Q: What does SevenNet-l3i5 (machine-learned potential) give for In3PAsSb in Cm, monoclinic (+1.2% biaxial strain in the (100) plane)?
A: The cell volume per atom is 31.1 Å³/atom.

Q: What does PBE give for alpha-Ti in P6_3/mmc, hexagonal?
A: The bulk modulus B is 111 GPa.
Measurements on Ti (P63/mmc) find a bulk modulus of 105 GPa (hexagonal).

Task: estimate the PBEsol result for TlP in Pm-3m, cubic.
Answer: crystal density 9.209 g/cm^3, ⟨dNN⟩ 3.021 Å, lattice constant a 3.488 Å and average distance from the P site to its 8 nearest neighbors 3.021 Å

Task: estimate the PBEsol result for RuPd2Pt3Si3 in Amm2, orthorhombic (on the lattice of RuPd2Ni3Si3).
Answer: DOS within ~0.2 eV of EF 0.423 states/eV per atom

Q: What does r²SCAN give for Ni in Fm-3m, cubic?
A: The DOS within ~0.2 eV of EF is 1.273 states/eV per atom, the ⟨vF⟩ is 3.439 10⁵ m/s, the spin polarisation in the vicinity of the Fermi level is -77.54 %, the GH is 107.1 GPa, the polycrystalline Young's modulus (Hill) is 276.4 GPa and the C11 is 310.8 GPa.
Experiment gives Ni (Fm-3m) a shear modulus of 80 GPa, a Young's modulus of 210 GPa (fcc) and a C11 of 246.5 GPa (single crystal, 293 K, adiabatic).

Q: What does PBE give for HgS in P3_221, trigonal?
A: The total (electronic + ionic) dielectric constant is 10.6.
In experiments on it, the static permittivity is 20 (cinnabar, at 1 MHz).

Task: estimate the LDA+SOC result for Nb3Ru2Al7 in Fmmm, orthorhombic (-1% biaxial strain in the (100) plane).
Answer: DOS within ~0.4 eV of EF 0.703 states/eV per atom

Q: What does PBEsol give for KScTi2O6 in I-42m?
A: The cell volume per atom is 10.9 Å³/atom.

Q: What does LDA give for h-BN (+1.6% uniaxial strain along [11-20])?
A: The theoretical minimum direct energy gap is 3.380 eV.
As measured, BN (hexagonal (h-BN), P63/mmc) has a smallest direct gap of 6.45 eV (film, doped, 300 K, photocurrent excitation spectroscopy).

Q: What does PBEsol give for KYHg2Cl8 in Cm, monoclinic?
A: The first-shell ⟨d⟩ at the Hg site is 2.778 Å.

Task: estimate the PBE result for K3RbSeS4 in R3m, rhombohedral.
Answer: lattice constant a 9.446 Å, c-axis lattice parameter 11.34 Å, crystal density 2.330 g/cm^3 and ⟨dNN⟩ 2.782 Å

Task: estimate the HSE06@PBE result for MgAl2ZrO6 in R32, rhombohedral (at 6 GPa).
Answer: theoretical minimum direct energy gap 5.692 eV

Q: What does PBE+U give for Cs2V2Sb2O7 in P-3m1, trigonal?
A: The largest single-site spin moment (m_max) is 1.830 Bohr magnetons.

Q: What does PET-OMat-S (machine-learned potential) give for beta-Sn3N4?
A: The lowest zone-center optical phonon frequency (negative if imaginary) is -150.0 cm⁻¹.

Q: What does optB88-vdW give for PbGe2SiO8 in C2 (-0.5% uniaxial strain along [100])?
A: The theoretical bandgap energy is 1.63 eV.

Q: What does PBE+D3(BJ) give for 1T-TaS2 (-1% uniaxial strain along [1-100])?
A: The cell volume per atom is 18.4 Å³/atom.
In experiments on unstrained TaS2 (Fmm2), the volume is 35.06 Å³/atom (diffraction).